According to HSE06+D3, triclinic C10H12N4O5Se [P1] has a density ρ of 1.908 g/cm^3, a mean nearest-neighbour distance of 1.158 Å, a cell parameter a of 5.241 Å, a unit cell dimension b of 7.129 Å, a lattice parameter c of 8.945 Å and an avg. NN distance at the Se site (2 neighbors) of 1.889 Å.

At the DFT (r2SCAN) level, monoclinic BaPt2BiSb [P2_1/m] shows a density ρ of 11.28 g/cm^3, a mean nearest-neighbour distance of 2.828 Å, a cell parameter a of 4.907 Å, a unit cell dimension b of 4.816 Å, a lattice parameter c of 10.70 Å and a ∠(a, c) of the conventional cell of 91.59 °.

According to DFT (r2SCAN), orthorhombic VNi3Se4 [Imm2] has a density ρ of 5.837 g/cm^3, a mean nearest-neighbour distance of 2.315 Å, a cell parameter a of 7.353 Å, a unit cell dimension b of 7.611 Å and a lattice parameter c of 11.04 Å.

At the DFT (r2SCAN) level, tetragonal Co2NiIn [P4/mmm] shows a density ρ of 9.250 g/cm^3, a mean nearest-neighbour distance of 2.538 Å, a cell parameter a of 3.589 Å, a lattice parameter c of 4.060 Å and an avg. NN distance at the In site (12 neighbors) of 2.652 Å.

At the DFT (r2SCAN) level, tetragonal V2Ni3 [I4/mmm] shows a density ρ of 8.126 g/cm^3, a mean nearest-neighbour distance of 2.494 Å, a cell parameter a of 2.501 Å, a lattice parameter c of 18.16 Å and an avg. NN distance at the Ni site (12 neighbors) of 2.518 Å.

At the DFT (PBEsol) level, tetragonal Na2MnSnS4 [I-4] shows a density ρ of 2.930 g/cm^3, a mean nearest-neighbour distance of 2.466 Å, a cell parameter a of 6.453 Å, a lattice parameter c of 9.470 Å and an avg. NN distance at the S site (4 neighbors) of 2.584 Å.

At the DFT (PBEsol) level, tetragonal Hg4ZnSeTe4 [I-4m2] shows a density ρ of 7.545 g/cm^3, a mean nearest-neighbour distance of 2.725 Å, a cell parameter a of 4.496 Å, a lattice parameter c of 31.73 Å and an avg. NN distance at the Hg site (4 neighbors) of 2.776 Å.

As measured, NaTiO2 (R-3m) has a = 3.037, c = 16.26 Å (powder XRD). At the DFT (r2SCAN) level, O3-NaTiO2 shows a density ρ of 4.088 g/cm^3, a mean nearest-neighbour distance of 2.133 Å, a cell parameter a of 2.975 Å, a lattice parameter c of 16.36 Å and an avg. NN distance at the Ti site (6 neighbors) of 2.067 Å.

According to DFT (r2SCAN), orthorhombic FePd2PtNi4 [Pmmm] has a density ρ of 11.55 g/cm^3, a mean nearest-neighbour distance of 2.547 Å, a cell parameter a of 3.588 Å, a unit cell dimension b of 3.754 Å, a lattice parameter c of 7.458 Å and an avg. NN distance at the Pd site (12 neighbors) of 2.610 Å.

At the hybrid DFT (HSE06) level, triclinic BaLi2GeSSe3 [P1] shows a density ρ of 4.103 g/cm^3, a mean nearest-neighbour distance of 2.473 Å, a cell parameter a of 6.366 Å, a unit cell dimension b of 6.447 Å, a lattice parameter c of 6.458 Å and an avg. NN distance at the Li site (5 neighbors) of 2.862 Å.

At the DFT (r2SCAN) level, rhombohedral CsTcF6 [R-3m] ((0001) plane strained biaxially by +3%) shows a density ρ of 3.856 g/cm^3, a mean nearest-neighbour distance of 2.050 Å, a minimum distance from F to its nearest neighbors of 1.878 Å and a maximum first-shell bond length around fluorine of 1.878 Å.

At the DFT (r2SCAN) level, orthorhombic TiCr2NbO8 [C222] shows a density ρ of 4.506 g/cm^3, a mean nearest-neighbour distance of 1.928 Å, a cell parameter a of 5.381 Å, a unit cell dimension b of 9.507 Å, a lattice parameter c of 5.370 Å and an avg. NN distance at the Cr site (6 neighbors) of 1.949 Å.

According to DFT (r2SCAN), tetragonal Ru2CoPt4Ti [P4/mmm] (remark: not the ground state) has a density ρ of 15.76 g/cm^3, a mean nearest-neighbour distance of 2.700 Å, a cell parameter a of 3.819 Å, a lattice parameter c of 7.871 Å and an avg. NN distance at the Ti site (12 neighbors) of 2.734 Å.

According to DFT (r2SCAN), Pb3Zn2S2Te3 [Imm2] has a density ρ of 5.865 g/cm^3, a mean nearest-neighbour distance of 2.719 Å, a cell parameter a of 4.409 Å, a unit cell dimension b of 4.415 Å, a lattice parameter c of 34.89 Å and an avg. NN distance at the Pb site (4 neighbors) of 3.026 Å.

At the DFT (r2SCAN) level, orthorhombic Pd8In2SnPbSb4 [Cmmm] shows a density ρ of 9.498 g/cm^3, a mean nearest-neighbour distance of 2.717 Å, a cell parameter a of 8.568 Å, a unit cell dimension b of 11.25 Å, a lattice parameter c of 6.868 Å and an avg. NN distance at the Pd site (6 neighbors) of 2.769 Å.

At the DFT (PBEsol) level, tetragonal Mn2FeGa3 [P4/mmm] shows a density ρ of 8.223 g/cm^3, a mean nearest-neighbour distance of 2.591 Å, a cell parameter a of 2.659 Å, a lattice parameter c of 21.41 Å and an avg. NN distance at the Ga site (14 neighbors) of 2.751 Å.